r2SCAN-L run on PbSnS2 (space group Pmmn), (010) surface, 5.8 Å film finished: electron affinity = 2.70 eV
MACE-MPA-0 (machine-learned potential) run on LaRh6Se8 (space group R-3), neutral Se-on-Rh antisite, 30-atom cell, from the pure elements finished: formation energy = 1.60 eV
HSE06 run on Cu2O3 (space group Fdd2), Zn substituting for Cu, 1 in 12 finished: calculated widest gap near the Fermi level = 1.358 eV, calculated gap between filled and empty levels = 1.358 eV, net spin moment of the cell = 1 μB, largest spin moment on one atom = 0.682 μB
r2SCAN+D3(BJ) run on ZrP2O6F2 (space group P-3m1, No. 164), sheet, thickness of 2 layers finished: cleavage energy = 0.27 J/m²
PBEsol run on Nb6MnAl (space group Pm-3, No. 200), neutral aluminum-on-niobium antisite (Al_Nb), periodic cell with 32 atoms (remark: doubtful) finished: largest spin moment on one atom = 0.261 μB
HSE06 run on Ca3Pt2Ni7 (space group R-3m), neutral Ni-on-Pt antisite, 36-atom cell (remark: doubtful) finished: net spin moment of the cell = 10.75 μB
HISS run on BaLa2Zn3 (space group P4/mmm), neutral Zn vacancy (14-fold site), 24-atom cell finished: density of states within about 0.4 eV of the Fermi level = 0.783 states/eV per atom
PBEsol run on SrCaPb (space group Pnma, No. 62), substitutional indium on the lead site (In_Pb), sublattice concentration 1/8 finished: substitution energy = 0.97 eV
PBEsol run on RhPtNi2 (space group P4mm) finished: lattice constant a = 2.666 Å, lattice constant c = 6.984 Å, density = 13.90 g/cm³, mean distance to the nearest neighbour = 2.498 Å, shortest distance between two atoms = 2.432 Å
PBEsol run on molybdenum monoboride (MoB) (space group C2/c, No. 15), substitutional ruthenium on the molybdenum site (Ru_Mo), sublattice concentration 1/14 finished: substitution energy = 0.93 eV
r2SCAN run on Pd6ZnBi (space group P4/mmm, No. 123), substitutional lead on the bismuth site (Pb_Bi), sublattice concentration 1/4 finished: density of states within about 0.4 eV of the Fermi level = 0.684 states/eV per atom
r2SCAN+rVV10 run on Rh2NiZn3(10-10) slab (space group P-3m1, No. 164), 3.6 Å thick finished: work function = 4.69 eV
BLYP run on ZrTiAs2 (space group R3m), (11-20) surface, 7.3 Å film finished: density of states within about 0.2 eV of the Fermi level = 0.628 states/eV per atom
HSE06 run on cubic barium stannate (space group Pm-3m, No. 221), substitutional cadmium on the tin site (Cd_Sn), sublattice concentration 1/8 finished: calculated widest gap near the Fermi level = 2.652 eV, calculated gap between filled and empty levels = 0.000 eV [measured: undoped BaSnO3 (cubic perovskite, Pm-3m): band gap 3.17 eV (single crystal, 5 K, optical absorption)]
r2SCAN+SOC run on NbW2Mo (space group F-43m, No. 216) finished: density of states within about 0.4 eV of the Fermi level = 0.447 states/eV per atom
r2SCAN+D3(BJ) run on cubic NaO3Cl(001) slab, 9.9 Å thick finished: surface energy = 0.28 J/m²